Computed values

1. Li₃ScTi₂S₆ [P1̄, No. 2]: HSE06 calculated smallest direct band-gap energy Eg,dir 1.35 eV
2. Cs₂CoCrS₄ [Fddd, No. 70]: HSE06 calculated smallest direct band-gap energy Eg,dir 1.17 eV
3. Ca2BiZrO6 [R3]: HSE06 calculated smallest direct band-gap energy Eg,dir 1.18 eV, calculated E_gap with SO coupling 1.04 eV
4. Cu2CdGeTe3S [Cm]: GW (G0W0 from HSE06) calculated smallest direct band-gap energy Eg,dir 1.04 eV, calculated E_gap with SO coupling 0.97 eV, calculated smallest direct gap including spin–orbit coupling (SOC) 0.99 eV
5. Sr₂YbReO₆ [Fm3̄m, No. 225]: HSE06 calculated smallest direct band-gap energy Eg,dir 1.05 eV
6. AgCuAl₂Te₄ [I4̄, No. 82]: GW (G0W0 from r²SCAN) calculated smallest direct band-gap energy Eg,dir 2.33 eV, calculated E_gap with SO coupling 2.18 eV, calculated smallest direct gap including spin–orbit coupling (SOC) 2.18 eV
7. MgInRhO₄ [P4₁22, No. 91]: GW (G0W0 from r²SCAN) calculated smallest direct band-gap energy Eg,dir 2.75 eV, calculated E_gap with SO coupling 2.56 eV, calculated smallest direct gap including spin–orbit coupling (SOC) 2.75 eV
8. α-CuN₃, r2SCAN-optimized structure: G0W0 from PBE calculated smallest direct band-gap energy Eg,dir 2.78 eV [lab value: band gap = 4.17 eV]
9. Na₂LaNpS₄ [P2/m, No. 10]: r2SCAN calculated smallest direct band-gap energy Eg,dir 0.90 eV
10. K3BiF7 [Cm]: HSE06 calculated smallest direct band-gap energy Eg,dir 1.51 eV, calculated E_gap with SO coupling 1.43 eV
11. monoclinic PbCrO₄, r2SCAN-optimized structure: G0W0 from r²SCAN calculated smallest direct band-gap energy Eg,dir 3.31 eV [lab value: band gap = 2.3 eV]
12. (C4N4S4Cl2)(PF6) [C2/c]: HSE06 calculated smallest direct band-gap energy Eg,dir 0.96 eV
13. chalcopyrite AgGaSe2 [I-42d], on the r2SCAN structure: G0W0 from HSE06 calculated smallest direct band-gap energy Eg,dir 1.89 eV [lab value: band gap = 1.8 eV (chalcopyrite, 298 K, direct)]
14. Cu₂ZnSnTe₃Se [Cm, No. 8]: GW (G0W0 from HSE06) calculated smallest direct band-gap energy Eg,dir 0.75 eV
15. Cu₂CdSnTeSe₃ [Cm, No. 8]: GW (G0W0 from HSE06) calculated smallest direct band-gap energy Eg,dir 0.80 eV
16. La2O2Te [I4/mmm], on the r2SCAN structure: G0W0 from PBE calculated smallest direct band-gap energy Eg,dir 3.35 eV
17. DyNiSb [F4̄3m, No. 216], r2SCAN-optimized structure: G0W0 from r²SCAN (remark: 4f levels left out) calculated smallest direct band-gap energy Eg,dir 1.46 eV
18. rock-salt AgBr [Fm3̄m, No. 225], r2SCAN-optimized structure: G0W0 from PBE calculated smallest direct band-gap energy Eg,dir 3.72 eV [lab value: AgBr (phase not stated): smallest direct gap = 4.44 eV (4.2 K, exciton peak plus binding energy, optical absorption)]
19. alpha-TiNBr: GW (G0W0 from r²SCAN) calculated smallest direct band-gap energy Eg,dir 1.37 eV, calculated E_gap with SO coupling 1.38 eV, calculated smallest direct gap including spin–orbit coupling (SOC) 1.38 eV
20. SrPbZn₂F₈ [I4̄, No. 82]: HSE06 calculated smallest direct band-gap energy Eg,dir 6.55 eV
21. Ca₅Cu₆O₁₂ [P2/c, No. 13]: HSE06 calculated smallest direct band-gap energy Eg,dir 1.26 eV
22. LaSeF [P6₃/mmc, No. 194]: GW (G0W0 from r²SCAN) calculated smallest direct band-gap energy Eg,dir 3.18 eV, calculated E_gap with SO coupling 3.04 eV, calculated smallest direct gap including spin–orbit coupling (SOC) 3.04 eV [lab value: band gap = 2.81 eV (powder, diffuse reflectance)]
23. LaCuOS [P4/nmm, No. 129]: GW (G0W0 from r²SCAN) calculated smallest direct band-gap energy Eg,dir 3.09 eV, calculated E_gap with SO coupling 3.09 eV, calculated smallest direct gap including spin–orbit coupling (SOC) 3.09 eV [lab value: band gap = 3.1 eV (ZrCuSiAs type, direct), band gap = 3.1 eV (298 K)]
24. Ag₂Ga₂Te₃Se [C2, No. 5]: GW (G0W0 from r²SCAN) calculated smallest direct band-gap energy Eg,dir 1.43 eV, calculated E_gap with SO coupling 1.30 eV, calculated smallest direct gap including spin–orbit coupling (SOC) 1.30 eV
25. NaTeF6 [P312]: HSE06 calculated smallest direct band-gap energy Eg,dir 1.81 eV, calculated E_gap with SO coupling 1.54 eV
26. Cu₂Al₂SeS₃ [C2, No. 5]: GW (G0W0 from r²SCAN) calculated smallest direct band-gap energy Eg,dir 3.03 eV, calculated E_gap with SO coupling 3.02 eV, calculated smallest direct gap including spin–orbit coupling (SOC) 3.02 eV
27. AgCuZnSnTe4 [I-4]: GW (G0W0 from HSE06) calculated smallest direct band-gap energy Eg,dir 0.65 eV
28. Ta2NiS5 [Cmcm], on the HSE06 structure: G0W0 from HSE06 calculated smallest direct band-gap energy Eg,dir 0.60 eV [lab value: band gap = 0.3 eV (single crystal, 15 K, electronic Raman scattering)]
29. BiMnO₃ [C2/c, No. 15]: HSE06 calculated smallest direct band-gap energy Eg,dir 2.20 eV [lab value: band gap = 0.9 eV (monoclinic distorted perovskite, powder, soft X-ray emission and absorption)]
30. CaAg₂F₆ [P1̄, No. 2]: HSE06 calculated smallest direct band-gap energy Eg,dir 2.94 eV
31. Cu₂CdSiS₄ [Pmn2₁, No. 31], r2SCAN-optimized structure: G0W0 from HSE06 calculated smallest direct band-gap energy Eg,dir 2.71 eV [lab value: band gap = 2.52 eV (powder, UV/Vis/NIR diffuse reflectance)]
32. hexagonal La₂O₂S [P3̄m1, No. 164]: GW (G0W0 from r²SCAN) calculated smallest direct band-gap energy Eg,dir 4.92 eV, calculated smallest direct gap including spin–orbit coupling (SOC) 4.88 eV